cubic K2ReBr6: theory against experiment

### Curie-Weiss temperature
| source | value | notes |
|---|---|---|
| lab | -80 K | - |
| r2SCAN+rVV10 | -125 K | calculated |

### Density
| source | value | notes |
|---|---|---|
| lab | 4.4 g/cm³ | J1_1 type, X-ray density |
| r2SCAN+rVV10 | 4.51 g/cm³ | calculated |
| r²SCAN | 4.33 g/cm³ | calculated |
| HSE06+D3 | 4.63 g/cm³ | calculated |

### Formation energy
| source | value | notes |
|---|---|---|
| lab | -1036 kJ/mol, or -1.193 eV/atom | formation enthalpy, solution thermochemistry |
| HSE06+D3 | -1.152 eV/atom | calculated |
| r2SCAN+rVV10 | -1.174 eV/atom | calculated |
| r²SCAN | -1.193 eV/atom | calculated |

### Volume
| source | value | notes |
|---|---|---|
| lab | 31.65 Å³/atom | diffraction |
| HSE06+D3 | 29.64 Å³/atom | calculated |
| r2SCAN+rVV10 | 30.38 Å³/atom | calculated |
| r²SCAN | 31.68 Å³/atom | calculated |